compound & space group & system & functional & remark & result & measured \\
\hline
YScIn$_{2}$N$_{4}$ & I$\bar{4}$m2, No. 119 & - & DFT (r2SCAN) & - & formation enthalpy -0.99 eV/atom & - \\
potassium metaniobate & R$\bar{3}$, No. 148 & - & DFT (r2SCAN) & - & lowest zone-centre optic mode frequency (negative when imaginary) 116.8 cm-1; ε$_{∞}$ (isotropic average) 3.588; directionally averaged long-wavelength refractive index 1.894; double refraction (n$_{e}$ − n$_{o}$) -0.322 & KNbO3 (Amm2): electronic permittivity 4.5 (single crystal, at 1060 nm, square of refractive index at 1.06 um), refractive index 2.23; KNbO3 (orthorhombic, Amm2): size of the birefringence 0.1323 (single crystal, at 1064 nm) \\
ZrIrPtNi & Pmmm, No. 47 & - & MACE-MPA-0 (machine-learned potential) & - & volume 15.4 Å^3/atom & - \\
Cu$_{2}$ZnSiS$_{3}$Se & Cm, No. 8 & - & r2SCAN+SOC & - & directionally averaged hole effective mass (harmonic mean) 0.587 m_0 & - \\
ZnHg$_{3}$S$_{4}$ & Amm2, No. 38 & in the unit cell of ZnHg$_{3}$Se$_{4}$ & DFT-PBEsol & without LO-TO splitting & top zone-centre optical mode 251 cm-1 & - \\
Ir$_{2}$RhZn & I$\bar{4}$m2, No. 119 & - & SevenNet-0 (machine-learned potential) & without LO-TO splitting & top zone-centre optical mode 193 cm-1 & - \\
LiTeO3F & C2/m & - & rVV10 & - & volume 14.5 Å^3/atom & - \\
TlHIBr & Ima2, No. 46 & - & DFT-PBEsol & - & directionally averaged hole effective mass (harmonic mean) 0.426 m_0; Hill-averaged shear modulus G$_{H}$ 6.67 GPa; Hill Young's modulus E$_{H}$ 17.46 GPa; highest Gamma-point phonon wavenumber of the calculated cell 1113 cm-1; ΔH$_{mix}$ relative to TlHBr$_{2}$ (I4/mcm) and TlHI$_{2}$ (I4/mcm) 1.769 meV per atom; Poisson's ratio (Hill) 0.308 & - \\
Ca3NF3 & P21/m & - & hybrid DFT (HSE06) & - & calculated band gap 3.42 eV & - \\
MnCo2Zn4 & R-3m & on the lattice of MnCo2Al4 & DFT-PBEsol & doubtful: the cells may differ in a second way, such as a distortion that only some of them made, so their differences needn't come from the stated change; without LO-TO splitting & top zone-centre optical mode 254 cm-1 & - \\
In$_{5}$Ga$_{2}$N$_{7}$ & I$\bar{4}$m2, No. 119 & - & PET-OMAD-S (machine-learned potential) & without LO-TO splitting & top zone-centre optical mode 601 cm-1 & - \\
TiCuB & Cmcm & -2.25% biaxial strain in the (001) plane, other dimensions held & MACE-MPA-0 (machine-learned potential) & - & lowest zone-centre optic mode frequency (negative when imaginary) 149.7 cm-1 & - \\
hafnium trisulphide & P2$_{1}$/m, No. 11 & +4.5% strain applied along the [010] axis & r2SCAN+D3(BJ) & - & lowest zone-centre optic mode frequency (negative when imaginary) 73.48 cm-1 & - \\
InGaSe2 & Pmn21 & - & PET-OMAD-S (machine-learned potential) & - & formation enthalpy -0.46 eV/atom & - \\
LaCo & R$\bar{3}$m, No. 166 & - & DFT (LDA) & - & D(E) averaged from about 0.2 eV below to about 0.2 eV above E$_{F}$ 1.567 states/eV per atom; ⟨v$_{F}$⟩ 1.641 10⁵ m/s & - \\
MgHfPd$_{2}$ & Fm$\bar{3}$m, No. 225 & - & PET-OMat-S (machine-learned potential) & - & lowest zone-centre optic mode frequency (negative when imaginary) 87.55 cm-1 & - \\
LaNbSe$_{4}$ & P2/c, No. 13 & - & M06-SX & - & calculated band gap 1.41 eV & - \\
MgYScAl & F-43m & - & SevenNet-0 (machine-learned potential) & without LO-TO splitting & top zone-centre optical mode 197 cm-1 & - \\
W$_{8}$SiGe$_{3}$ & P422, No. 89 & - & MACE-MPA-0 (machine-learned potential) & - & formation enthalpy 0.15 eV/atom & - \\
In2Al3As3P2 & R3m & at 3 GPa & DFT (r2SCAN) & - & ΔV/V$_{0}$ -3.731 % & - \\
Heusler MnFe$_{2}$Si & - & +1.5% strain along [001], no Poisson relaxation & hybrid DFT (HSE06) & - & calculated band gap 0.00 eV & - \\
YNiCdSi$_{2}$ & I$\bar{4}$m2, No. 119 & - & DFT (LDA) & - & D(E) averaged from about 0.2 eV below to about 0.2 eV above E$_{F}$ 0.242 states/eV per atom & - \\
Tl$_{2}$Ga$_{2}$AlN$_{5}$ & R3m, No. 160 & - & HSEsol & - & electron band mass 0.08 m_0 & - \\
Sc2GaAlN4 & P4/mmm & at 4.5 GPa & PET-OMAD-S+D3(BJ) (machine-learned potential) & - & volume 9.7 Å^3/atom & - \\
NaBiSe$_{2}$ & R$\bar{3}$m, No. 166 & - & DFT-PBEsol & - & lowest zone-centre optic mode frequency (negative when imaginary) 77.84 cm-1 & - \\
β-plumbic oxide & P4$_{2}$/mnm, No. 136 & +1.5% strain applied along the [100] axis & DFT (LDA) & doubtful: the cells may differ in a second way, such as a distortion that only some of them made, so their differences needn't come from the stated change; without LO-TO splitting & top zone-centre optical mode 659 cm-1 & unstrained PbO2 (P42/mnm): highest zone-centre phonon 653 cm⁻¹ (Raman) \\
Ga$_{2}$AlPAs$_{2}$ & I$\bar{4}$m2, No. 119 & +0.8% (001) biaxial strain & PET-OMAD-S (machine-learned potential) & - & orientation-averaged phonon thermal conductivity at room temperature 31.30 W m⁻¹ K⁻¹; lattice thermal conductivity κ$_{⊥}$ (normal to c) at room temperature 35.04 W m⁻¹ K⁻¹; Tr(κ$_{L}$)/3 at room temperature with zero isotopic mass variance 31.91 W m⁻¹ K⁻¹ & - \\
Sn$_{5}$S$_{2}$Se$_{3}$ & Immm, No. 71 & - & DFT-PBEsol & doubtful: differences from other cells or methods may come from unequal k-meshes, smearings or other settings & highest Gamma-point phonon wavenumber of the calculated cell 187.3 cm-1 & - \\
Tl$_{2}$ICl & Amm2, No. 38 & -1% (001) biaxial strain & r2SCAN+rVV10 & - & volume 34.0 Å^3/atom & - \\
dihafnium sulfide & P6$_{3}$/mmc, No. 194 & -2.4% (10$\bar{1}$0) biaxial strain & hybrid DFT (HSE06) & - & calculated band gap 0.00 eV & - \\
HfW2Si2C5 & R3m & - & DFT (r2SCAN) & without LO-TO splitting & top zone-centre optical mode 839 cm-1 & - \\
HgMg$_{5}$S$_{3}$Se$_{3}$ & P3m1, No. 156 & - & DFT-PBEsol & without LO-TO splitting & top zone-centre optical mode 378 cm-1 & - \\